Ta8Ru3Cd in P4/mmm by MACE-MPA-0 (machine-learned potential) -> elastic constant C44 80.49 GPa, Poisson's ratio (Hill average) 0.381
LaNiPd3In in R3m by PET-OMat-S (machine-learned potential) -> elastic constant C44 21.49 GPa, Poisson's ratio (Hill average) 0.372, longitudinal speed of sound in a polycrystal 3.982 km/s, transverse speed of sound in a polycrystal 1.796 km/s, elastic Debye temperature 228.6 K
intermetallic Rh3Ni2Cu in P3m1 by PET-OMat-S (machine-learned potential) -> elastic constant C44 64.36 GPa, Poisson's ratio (Hill average) 0.318, longitudinal speed of sound in a polycrystal 5.458 km/s, transverse speed of sound in a polycrystal 2.821 km/s, elastic Debye temperature 401.3 K
intermetallic Zr4WMn5 in P4/mmm, same cell size and shape as Ti4WMn5 by PET-OMat-S (machine-learned potential) -> elastic constant C44 67.22 GPa, Poisson's ratio (Hill average) 0.362, longitudinal speed of sound in a polycrystal 6.495 km/s, transverse speed of sound in a polycrystal 3.025 km/s, elastic Debye temperature 427.9 K
lead cadmium tin telluride Pb2Cd3SnTe6 in P3m1 by PBEsol -> elastic constant C44 30.64 GPa, Poisson's ratio (Hill average) 0.305, longitudinal speed of sound in a polycrystal 3.254 km/s, transverse speed of sound in a polycrystal 1.724 km/s, elastic Debye temperature 185.2 K
Ga4NAs2Bi in R3m by PET-OMat-S (machine-learned potential) -> elastic constant C44 17.40 GPa, Poisson's ratio (Hill average) 0.357, longitudinal speed of sound in a polycrystal 3.611 km/s, transverse speed of sound in a polycrystal 1.704 km/s, elastic Debye temperature 201.3 K
Pt5Cu in P-62m by SevenNet-l3i5 (machine-learned potential) -> elastic constant C44 36.36 GPa, Poisson's ratio (Hill average) 0.388, longitudinal speed of sound in a polycrystal 3.792 km/s, transverse speed of sound in a polycrystal 1.619 km/s, elastic Debye temperature 219.9 K
molybdenum copper sulfide MoCu3S4 in P-43m by r2SCAN -> elastic constant C44 18.84 GPa, largest spin moment on one atom 0.599 μB, Poisson's ratio (Hill average) 0.305, longitudinal speed of sound in a polycrystal 3.961 km/s, transverse speed of sound in a polycrystal 2.099 km/s, elastic Debye temperature 256.2 K
Tl2TeO2F4 in I4/m by r2SCAN -> elastic constant C44 -2.23 GPa
intermetallic PdAg2Sn4 in R-3m by PET-OMat-S (machine-learned potential) -> elastic constant C44 11.91 GPa, Poisson's ratio (Hill average) 0.435, longitudinal speed of sound in a polycrystal 2.895 km/s, transverse speed of sound in a polycrystal 0.983 km/s, elastic Debye temperature 115.2 K
cadmium scandium hafnium oxide CdSc2HfO6 in P-6m2 by SevenNet-0 (machine-learned potential) -> elastic constant C44 37.84 GPa, Poisson's ratio (Hill average) 0.421
lithium hafnium bromide Li2HfBr6 in P-31m by MACE-MPA-0+D3(BJ) (machine-learned potential) -> elastic constant C44 4.93 GPa, Poisson's ratio (Hill average) 0.249
SnSi8C in R3m by MACE-MPA-0 (machine-learned potential) -> elastic constant C44 26.16 GPa, Poisson's ratio (Hill average) 0.331, longitudinal speed of sound in a polycrystal 6.384 km/s, transverse speed of sound in a polycrystal 3.209 km/s, elastic Debye temperature 396.1 K
intermetallic Ti2WCo6Ni3 in R3m by EAM (force field) -> elastic constant C44 36.78 GPa, Poisson's ratio (Hill average) 0.402, longitudinal speed of sound in a polycrystal 4.734 km/s, transverse speed of sound in a polycrystal 1.915 km/s, elastic Debye temperature 278.9 K
intermetallic CrNi12Sn3 in P4/mmm by SevenNet-l3i5 (machine-learned potential) -> elastic constant C44 75.38 GPa, Poisson's ratio (Hill average) 0.346, longitudinal speed of sound in a polycrystal 5.290 km/s, transverse speed of sound in a polycrystal 2.567 km/s, elastic Debye temperature 370.3 K
Ga7PAs4Sb2 in R3m by r2SCAN -> elastic constant C44 38.33 GPa, Poisson's ratio (Hill average) 0.237, Vickers hardness (empirical estimate) 6.386 GPa, longitudinal speed of sound in a polycrystal 4.840 km/s, transverse speed of sound in a polycrystal 2.842 km/s, elastic Debye temperature 324.9 K
Ba2AgAl in R3m by MACE-MPA-0 (machine-learned potential) -> elastic constant C44 4.43 GPa, Poisson's ratio (Hill average) 0.290, longitudinal speed of sound in a polycrystal 2.440 km/s, transverse speed of sound in a polycrystal 1.327 km/s, elastic Debye temperature 124.8 K
intermetallic CuAgSn in R-3m by PET-OMat-S (machine-learned potential) -> elastic constant C44 11.44 GPa, Poisson's ratio (Hill average) 0.375, longitudinal speed of sound in a polycrystal 3.553 km/s, transverse speed of sound in a polycrystal 1.591 km/s, elastic Debye temperature 197.4 K
Sc2FeCo in P4/mmm by MACE-MPA-0 (machine-learned potential) -> elastic constant C44 38.41 GPa, Poisson's ratio (Hill average) 0.324, longitudinal speed of sound in a polycrystal 5.740 km/s, transverse speed of sound in a polycrystal 2.928 km/s, elastic Debye temperature 392.9 K
intermetallic TiCrMn2Rh12 in I4/mmm by PET-OMat-S (machine-learned potential) -> elastic constant C44 179.6 GPa, Poisson's ratio (Hill average) 0.172, longitudinal speed of sound in a polycrystal 5.577 km/s, transverse speed of sound in a polycrystal 3.510 km/s, elastic Debye temperature 482.1 K
nickel zinc germanide Ni6ZnGe in P-6m2 by MACE-MPA-0 (machine-learned potential) -> elastic constant C44 46.26 GPa, Poisson's ratio (Hill average) 0.345, longitudinal speed of sound in a polycrystal 5.273 km/s, transverse speed of sound in a polycrystal 2.565 km/s, elastic Debye temperature 381.2 K
rubidium potassium mercury telluride RbKHgTe in F-43m by LDA -> elastic constant C44 14.67 GPa, Poisson's ratio (Hill average) 0.276, longitudinal speed of sound in a polycrystal 2.504 km/s, transverse speed of sound in a polycrystal 1.393 km/s, elastic Debye temperature 143.2 K
intermetallic Hf6IrCo in I4/mmm by MACE-MPA-0 (machine-learned potential) -> elastic constant C44 52.55 GPa, Poisson's ratio (Hill average) 0.352, longitudinal speed of sound in a polycrystal 3.616 km/s, transverse speed of sound in a polycrystal 1.729 km/s, elastic Debye temperature 215.6 K
intermetallic La2Zn5Al3 in P-4m2 by r2SCAN -> elastic constant C44 55.47 GPa, Poisson's ratio (Hill average) 0.262, longitudinal speed of sound in a polycrystal 4.821 km/s, transverse speed of sound in a polycrystal 2.739 km/s, elastic Debye temperature 334.4 K
Zr7Ni6 in R-3m by EAM (force field) -> elastic constant C44 13.45 GPa, Poisson's ratio (Hill average) 0.381, longitudinal speed of sound in a polycrystal 4.595 km/s, transverse speed of sound in a polycrystal 2.017 km/s, elastic Debye temperature 268.3 K
Ba4AsTe2I in I4/mmm, same cell size and shape as Ba4SbTe2I by PET-MAD-S 1.6 (machine-learned potential) -> elastic constant C44 11.37 GPa, Poisson's ratio (Hill average) 0.229, longitudinal speed of sound in a polycrystal 3.019 km/s, transverse speed of sound in a polycrystal 1.791 km/s, elastic Debye temperature 166.8 K
intermetallic V2AuAl in I4/mmm by PET-MAD-S 1.6 (machine-learned potential) -> elastic constant C44 108.0 GPa, Poisson's ratio (Hill average) 0.298
intermetallic Nb4CrFe3 in P4/mmm by PET-OMat-S (machine-learned potential) -> elastic constant C44 49.80 GPa, Poisson's ratio (Hill average) 0.367, longitudinal speed of sound in a polycrystal 5.590 km/s, transverse speed of sound in a polycrystal 2.562 km/s, elastic Debye temperature 351.7 K
Zn5In2O8 in I-4m2 by SevenNet-0 (machine-learned potential) -> elastic constant C44 47.89 GPa, Poisson's ratio (Hill average) 0.355, longitudinal speed of sound in a polycrystal 4.977 km/s, transverse speed of sound in a polycrystal 2.358 km/s, elastic Debye temperature 327.0 K
scandium indium nitride Sc3InN2 in P63/mmc by PET-OMat-S (machine-learned potential) -> elastic constant C44 60.87 GPa, Poisson's ratio (Hill average) 0.212, longitudinal speed of sound in a polycrystal 6.490 km/s, transverse speed of sound in a polycrystal 3.923 km/s, elastic Debye temperature 519.2 K
full-Heusler HfNi2Sn in Fm-3m by r2SCAN -> elastic constant C44 83.03 GPa, Poisson's ratio (Hill average) 0.349, longitudinal speed of sound in a polycrystal 4.637 km/s, transverse speed of sound in a polycrystal 2.235 km/s, elastic Debye temperature 302.6 K [measured: Debye temperature 280 K (calorimetric, low-temperature specific heat)]
scandium iron gallium carbide Sc2FeGaC in P4/mmm by PET-OMat-S (machine-learned potential) -> elastic constant C44 64.53 GPa, Poisson's ratio (Hill average) 0.246, longitudinal speed of sound in a polycrystal 6.682 km/s, transverse speed of sound in a polycrystal 3.879 km/s, elastic Debye temperature 518.3 K